Computed values

With r²SCAN, we obtain for Ca2FeOsO6 (space group P21/c, No. 14) (gap: own, wavelength: 589, thickness: 50) a theoretical offset of the absorption edge above E_g of 0.04 eV, a theoretical Kane energy at the minimum direct band gap of 0.23 eV, an index of refraction n for 589 nm light of 3.01 and a birefringence at a wavelength of 589 nm of 0.056.

Calculations on Ta3B2 (space group P4/mbm) with r²SCAN yield a cell volume per atom of 12.6 A^3/atom.

Calculations on tantalum borate (space group I41/amd, No. 141) with r2SCAN, quasi-harmonic to first order yield a r2SCAN-calculated average linear thermal expansivity at T = 300 K of 3.1 ×10⁻⁶ K⁻¹, an average linear thermal expansion coefficient from 300 to 1000 K calculated with r2SCAN of 4.6 ×10⁻⁶ K⁻¹, an average Grüneisen parameter at 300 K (r2SCAN) of 0.95 and a thermal pressure coefficient αK_T at 300 K calculated with r²SCAN of 2.63 MPa/K.

Calculations on yttrium pyrogermanate (space group C2/m, No. 12) (gap: G0W0) with G0W0 from r2SCAN yield a theoretical smallest direct gap from G₀W₀, neglecting the electron–hole interaction of 6.81 eV.

With r²SCAN, we obtain for a (105) slab of Li2CuIn2AlTe6 (space group I-42d, No. 122) a surface energy per unit area of 0.37 J m-2.

With r2SCAN+rVV10, we obtain for ordered SiTe0.5S0.5 (space group P1, No. 1) a crystal density of 3.46 g cm⁻³, a decomposition energy (negative if stable) of 85 meV per atom and a cohesive energy of the solid of 4.04 eV/atom.

With r2SCAN+U+rVV10, we obtain for Ba2SrNi3O9 (space group R-3c, No. 167) a net spin moment of 0.00 μB per atom.

With perturbation theory (r2SCAN), we obtain for titanium dioxide(B) (space group C2/m, No. 12) (temperature: 300, bands: hse06, carriers: holes, doping: 19) an ε_∞ (AMSET input) of 5.5.

Calculations on yttrium disilicate (space group Cm, No. 8) with r²SCAN yield a theoretical E_gap of 4.70 eV.

With r2SCAN+U, we obtain for BaCuVO4 (space group P21, No. 4) a cell volume per atom of 15.8 A^3/atom.

Calculations on Ti3Pt2CuO (space group Fd-3m) with GGA-PBEsol yield a shear modulus of elasticity of 87 GPa and a modulus of elasticity of 230 GPa.

Calculations on Mo6IrSi (space group Pm-3, No. 200) with GGA-PBEsol yield a bulk elastic modulus of 287 GPa.

With r²SCAN, we obtain for Ba3Sc2Ir2O12 (space group Pn-3m, No. 224) a ΔH_f of -2.39 eV/atom.

Calculations on CsCuPSe3 (space group P21/c, No. 14) with r²SCAN yield a ΔH_f of -0.65 eV/atom.

With derived from perturbation theory for the dielectric response (r2SCAN), we obtain for V5SbO15 (space group P4/n, No. 85) a maximum principal refractive index n_max of 2.57 and a max. principal BEC of V of 9.21 e.

With r2SCAN+U, we obtain for TlFeO3 (space group Pnma) a shear modulus of elasticity of 73 GPa and a modulus of elasticity of 192 GPa.

With r²SCAN, we obtain for Zn2SnGeP4 (space group I-4) a net spin moment of 0.00 μB per atom.

With r²SCAN, we obtain for a (130) slab of LiSc2O3 (space group Immm, No. 71) a work function of 2.15 eV.

With r²SCAN, we obtain for the (0001) surface of HfTi2Nb4Mo (space group R3m) a surface energy per unit area of 2.32 J m-2.

Calculations on the (11-24) surface of Pb3Bi2Te6 (space group P3112) with r2SCAN+rVV10 yield an IP of 4.90 eV.

Calculations on Sb2TeS2 (space group R3m, No. 160) with r2SCAN+rVV10 yield a shear modulus of elasticity of 21 GPa and a modulus of elasticity of 52 GPa.

With r2SCAN's bands fitted to HSE06's (with spin-orbit coupling), we obtain for Ag3Cu3Ta2Te8 (space group R3m, No. 160) (temperature: 600, bands: hse06, carriers: electrons, doping: 19) an electronic band gap used (HSE06 hybrid functional, spin-orbit effects included) of 1.69 eV.

With r²SCAN, we obtain for Co2Pt3O8 (space group P4332, No. 212) a maximum local magnetic moment of 2.34 μB, a μ_0M_s of 0.00 T and an E(lowest non-FM order) − E(FM) of -12 meV per magnetic atom.

With HSE06, on the structure from r2SCAN+rVV10, of the electrons alone, at long wavelengths, we obtain for 1T'''-molybdenum disulfide (space group P31m, No. 157) a HSE06 birefringence of 1.995 and a n (HSE06) of 4.021. In the lab, MoS2 (hexagonal, P63/mmc) shows a refractive index of 4.7 (at 589 nm, single value for anisotropic crystal). In the lab, MoS2 (layered, uniaxial, P63/mmc) shows a size of the birefringence of 1.34 (at 1550 nm, optically negative, spectroscopic ellipsometry).

With r²SCAN, we obtain for ScZr3 (space group Pm-3m, No. 221) a ΔH_f of 0.06 eV/atom.

Calculations on La3Cu3P4 (space group I-43d, No. 220) with GGA-PBEsol yield a shear modulus of elasticity of 50 GPa and a modulus of elasticity of 128 GPa.

With AMSET without the carriers' screening of phonons (r2SCAN's bands fitted to HSE06's, with spin-orbit coupling), we obtain for Te8S (space group C2, No. 5) (temperature: 300, bands: hse06, carriers: holes, doping: 19) a fraction of hole scattering due to polar phonons in the pure crystal at 300 K of 72 %, an inverse hole lifetime due to polar phonons in the impurity-free crystal at 300 K of 16.1 per ps and a S (AMSET, p = 10¹⁹ cm⁻³, T = 300 K) of 246 μV K⁻¹.

With Meep, on r2SCAN+rVV10 with the gap of HSE06, we obtain for Li2BeSnTe4 (space group I-4, No. 82) (gap: HSE06, wavelength: 248, period: 100, width: 30, height: 180) a polarization extinction ratio (PER) of the wire grid at 248 nm of 58.8 dB and an optical transmission through the wire-grid polarizer (WGP) at 248 nm of 34 %.

With r2SCAN+U, we obtain for NaCuMgTiO4 (space group P21/m, No. 11) a ΔH_f of -2.49 eV/atom.

With r²SCAN, we obtain for a (11-22) slab of SrAu4Zn (space group P-6m2, No. 187) a surface energy per unit area of 0.81 J m-2.

Calculations on CsBeSb (space group I4/mmm, No. 139) with r2SCAN+rVV10 yield a theoretical E_gap of 0.09 eV.

Calculations on MgCd5As4 (space group Pbca) with r2SCAN+rVV10 yield a bulk elastic modulus of 55 GPa.